Computed values

magnesium manganese arsenide (Mg6MnAs2) [No. 190] / r2SCAN (remark: not the ground state) / calculated Eg 0.00 eV
manganese phosphide (Mn3P) [No. 63] / r2SCAN (remark: not the ground state) / calculated Eg 0.00 eV; vs observed: Mn3P (I-4): band gap = 0 eV (a metal, no gap)
cobalt gallium germanide (CoGaGe) [No. 129], (001)-plane biaxial strain: -2.4% / PBEsol+DMFT / calculated Eg 0.00 eV
Ti2NbCo6Ni3 intermetallic [No. 160] / r²SCAN+SOC / calculated Eg 0.00 eV
OF2 [Pnma], at 6 GPa / rev-vdW-DF2 / calculated Eg 1.85 eV
CsRb3P2Br10 [No. 25], at 1.5 GPa / HSE06 / calculated Eg 3.03 eV
Sb2O3 [No. 59] / HSE06@PBE / calculated Eg 2.05 eV; vs observed: Sb2O3 (phase not stated): band gap = 4.2 eV
Cu4Si [I4/m], +0.5% uniaxial strain along [110] / HSE12 / calculated Eg 0.00 eV
Li3Ag2Cu [Amm2], -1% biaxial strain in the (001) plane / r²SCAN+rVV10 / calculated Eg 0.00 eV
W2Ru5Ni intermetallic [No. 38] / HSEsol / calculated Eg 0.00 eV
TaPt2Se3Te3 [No. 156], in the VPt2Se3Te3 lattice / HSE06+D3(BJ) / calculated Eg 0.00 eV
rock-salt SiC [Fm-3m] / HSE06 / calculated Eg 0.00 eV; vs observed: SiC (4H, P63mc): band gap = 3.26 eV (below 5 K)
BaCaRuBO6 [F-43m] / HSE06 (remark: not the ground state) / calculated Eg 1.45 eV
gold nickel boride (Au2Ni3B2) [No. 12] / r2SCAN / calculated Eg 0.00 eV
WMo3S4Se2Te2 [No. 156], P3m1 configuration, 0% heteroatomic pairs / mBEEF / calculated Eg 0.00 eV
Mo2IrO6 [P-3m1], at 7.5 GPa / HSE06 (remark: not the ground state) / calculated Eg 0.00 eV